Calculated properties

Within DFT-r2SCAN, HfSi2 (hafnium disilicide) (Fm-3m) is found to have an electronic density of states near the Fermi level (within about 0.2 eV) of 0.739 states/eV per atom, a ⟨v_F⟩ of 5.457 10⁵ m/s and a ΔE (vs. Cmcm phase) of 851.9 meV per atom.
TaCrN2 (Imm2) was studied in vdW-DF-cx, where its electronic density of states near the Fermi level (within about 0.2 eV) equals 0.559 states/eV per atom and its ⟨v_F⟩ equals 2.700 10⁵ m/s.
Within PBEsol+D3(BJ), AuBiNF (P3m1) is found to have an electronic density of states near the Fermi level (within about 0.2 eV) of 0.444 states/eV per atom and a ⟨v_F⟩ of 5.605 10⁵ m/s.
Within DFT-r2SCAN, Ti2SiGe3 (Cm) (on the lattice of Sn2SiGe3) is found to have an electronic density of states near the Fermi level (within about 0.2 eV) of 0.904 states/eV per atom.
Within revPBE, WC-type NbN (P-6m2) is found to have an electronic density of states near the Fermi level (within about 0.2 eV) of 0.109 states/eV per atom.
YAl3 (Pm-3m) (on the lattice of YPt3) was studied in r²SCAN+rVV10, where its electronic density of states near the Fermi level (within about 0.2 eV) equals 0.239 states/eV per atom and its ⟨v_F⟩ equals 9.838 10⁵ m/s.
Within DFT-r2SCAN, Ni3Cu3Sn2 (Pm) is found to have an electronic density of states near the Fermi level (within about 0.2 eV) of 0.484 states/eV per atom.
Within BLYP, fcc copper (pressurized to 3 GPa) is found to have an electronic density of states near the Fermi level (within about 0.2 eV) of 0.290 states/eV per atom and a ⟨v_F⟩ of 11.50 10⁵ m/s.
alpha-Sn (Fd-3m) was studied in DFT-PBEsol, where its electronic density of states near the Fermi level (within about 0.2 eV) equals 0.069 states/eV per atom, its VRH shear modulus G equals 22.16 GPa, its modulus of elasticity (Hill average) equals 56.54 GPa, its stiffness matrix element C11 equals 62.48 GPa, its stiffness matrix element C12 equals 31.72 GPa and its stiffness matrix element C44 equals 28.31 GPa. In the lab, it shows a C11 of 69 GPa (gray tin, 300 K), a C12 of 29.3 GPa (inelastic neutron scattering) and a C44 of 36.2 GPa (inelastic neutron scattering). In the lab, Sn (I41/amd) shows a Young's modulus of 55 GPa (298 K). In the lab, Sn (tetragonal, I41/amd) shows a shear modulus of 20.38 GPa (polycrystal).
Within optB88-vdW, Al4P3 (R-3m) (on the lattice of Sn4P3) (remark: doubtful) is found to have an electronic density of states near the Fermi level (within about 0.2 eV) of 0.373 states/eV per atom.
CaMnSi (P4/nmm) was studied in PW91, where its electronic density of states near the Fermi level (within about 0.2 eV) equals 0.740 states/eV per atom, its spin polarisation of the electronic states near the Fermi level equals -13.09 % and its largest on-site spin moment equals 2.086 μ_B. As measured, it has an ordered moment of 3.27 μB (powder, for Mn, neutron diffraction).
rock-salt ZrN (Fm-3m) was studied in DFT-PBEsol, where its electronic density of states near the Fermi level (within about 0.2 eV) equals 0.326 states/eV per atom, its ⟨v_F⟩ equals 10.37 10⁵ m/s, its modulus of elasticity (Hill average) equals 404.9 GPa, its stiffness matrix element C12 equals 110.1 GPa and its stiffness matrix element C44 equals 124.0 GPa. In experiments on ZrN (Fm-3m), the Young's modulus is 510 GPa (fcc), the C12 is 88 GPa (rock salt) and the C44 is 138 GPa (rock salt).
FeCoPdNi (Pmmm) (ε_[010] = +3%, uniaxial) was studied in DFT-PBE, where its electronic density of states near the Fermi level (within about 0.2 eV) equals 0.743 states/eV per atom, its spin polarisation of the electronic states near the Fermi level equals -60.38 %, its largest on-site spin moment equals 2.927 μ_B, its strain energy E_s equals 4.290 meV per atom and its stress along the uniaxial loading direction (positive for tension) equals 3.947 GPa.
TaOS (Pmn2_1) (pressurized to 3 GPa) was studied in DFT-PBE, where its electronic density of states near the Fermi level (within about 0.2 eV) equals 0.461 states/eV per atom.
Within LDA (VWN), C15 ZrZn2 is found to have an electronic density of states near the Fermi level (within about 0.2 eV) of 1.276 states/eV per atom.
Within DFT-PBE, ZrSnS4 (Cmmm) (keeping the VSnS4 lattice) is found to have an electronic density of states near the Fermi level (within about 0.2 eV) of 0.095 states/eV per atom.
Within DFT-PBE, Zr4CN3 (Pm-3m) (-1.2% biaxial strain in the (001) plane) is found to have an electronic density of states near the Fermi level (within about 0.2 eV) of 0.284 states/eV per atom.
TaWCo6 (P-6m2) was studied in DFT-PBE, where its electronic density of states near the Fermi level (within about 0.2 eV) equals 0.947 states/eV per atom.
SnTi4C3Ge2 (P3m1) was studied in DFT-PBEsol, where its electronic density of states near the Fermi level (within about 0.2 eV) equals 0.536 states/eV per atom.
Within DFT-r2SCAN, Sn3Bi2 (P-3m1) (on the lattice of Pb3Bi2) (remark: doubtful) is found to have an electronic density of states near the Fermi level (within about 0.2 eV) of 0.420 states/eV per atom.
L12 AuCu3 (Pm-3m) (pressurized to 12 GPa) was studied in DFT-PBEsol, where its electronic density of states near the Fermi level (within about 0.2 eV) equals 0.235 states/eV per atom, its ħω_p (directional average) equals 7.276 eV and its orientationally averaged ρλ figure of merit equals 9.628 10⁻¹⁶ Ω m².
γ-Nb4N3 (+3% biaxial (001) strain at constant perpendicular cell length) was studied in DFT-PBEsol, where its electronic density of states near the Fermi level (within about 0.2 eV) equals 0.436 states/eV per atom, its strain energy E_s equals 44.76 meV per atom and its direction-averaged in-plane stress σ_ip (positive for tension) equals 19.34 GPa.
TiTaRu2 (P4/mmm) (-1% biaxial strain parallel to (110)) was studied in AM05, where its electronic density of states near the Fermi level (within about 0.2 eV) equals 0.767 states/eV per atom, its ⟨v_F⟩ equals 3.366 10⁵ m/s, its strain energy E_s equals 3.295 meV per atom and its direction-averaged in-plane stress σ_ip (positive for tension) equals -3.632 GPa.
MgLi2 (Fd-3m) was studied in DFT-r2SCAN, where its electronic density of states near the Fermi level (within about 0.2 eV) equals 0.478 states/eV per atom.